DFT results

crystal & symmetry & case & observed & method & remark & result \\
\hline
cubic perovskite SrMnO3 & - & under 4.5 GPa pressure & SrMnO3 (4-layer polytype, P63/mmc) at ambient pressure: bulk modulus 115.6 GPa (powder, synchrotron XRD in diamond anvil cell) & rVV10 & - & B0 193 GPa \\
ZrBr2 & - & atomically thin sheet & - & PET-MAD-S 1.6 (machine-learned potential) & - & enthalpy of formation -1.6 eV per atom \\
SnWO5 & Cc & under 2 GPa pressure & - & MS2 & doubtful & reciprocal of the direction-averaged inverse hole effective mass 7.377 m_0 \\
YMn6Ge6 & P6/mmm & - & ordered moment 1.98 μB (for Mn, 2 K, neutron diffraction) & PBE & - & highest spin magnetic moment among all atomic sites 2.110 μB \\
ZnSiO3 & R32 & - & - & PBE & doubtful & reciprocal of the direction-averaged inverse hole effective mass 1.341 m_0 \\
In2PI & P-6m2 & under 1 GPa pressure & - & PBEsol & - & theoretical band gap Eg 0.2 eV \\
Sn4S7Se & R3m & uniaxial strain ε = -0.75% along [1-100] & - & PBE0@PBE & - & theoretical band gap Eg 2.5 eV \\
Cs2LiSbBr6 & P4/mmm & - & - & PBEsol & doubtful: the gap is so narrow that the bands may be crossed or inverted & theoretical minimum direct band gap 0.115 eV \\
2H-AgGaO2 & - & -1.2% (0001) biaxial strain & unstrained AgGaO2 (α, R-3m): band gap 2.4 eV & PBE & - & theoretical band gap Eg 0.6 eV \\
PbMn3Cr4O12 & Im-3 & - & - & r²SCAN & - & magnetic moment per atom 1.1 Bohr magnetons per atom \\
Ge2SSe & - & atomically thin sheet, in-plane strain: +1.5%, biaxial & - & HSE06 & - & theoretical minimum direct band gap 1.649 eV \\
SrZrFe4 & F-43m & under 12 GPa pressure & - & PBE & - & average volume per atom 15 Å3/atom \\
GeSe & - & atomically thin sheet & - & PBE & - & nearest-neighbor distance averaged over all atoms 2.540 Å; z_max − z_min of the atomic positions 2.607 Å; cell parameter a 3.979 Å; b-axis lattice constant 4.269 Å; ⟨d⟩ from the Ge site to its 5 NNs 2.852 Å \\
GaAlN2 & P3m1 & -1% (0001) biaxial strain & - & PBEsol & - & average volume per atom 11 Å3/atom \\
Al2CS & R3m & biaxially strained by -3.6% in the (0001) plane, cell otherwise fixed & - & PBEsol & doubtful & reciprocal of the direction-averaged inverse hole effective mass 0.524 m_0 \\
Sr2NCl & R-3m & -1% (0001) biaxial strain & unstrained Sr2NCl (R-3m): a = 3.889, c = 20.898 Å (diffraction) & PBEsol & - & cell parameter a 3.815 Å; unit cell dimension c 21.09 Å; ρ 4.212 g cm⁻³; nearest-neighbor distance averaged over all atoms 2.709 Å; smallest first-neighbour distance of chlorine 3.090 Å; longest Cl bond length in the first coordination shell 3.090 Å \\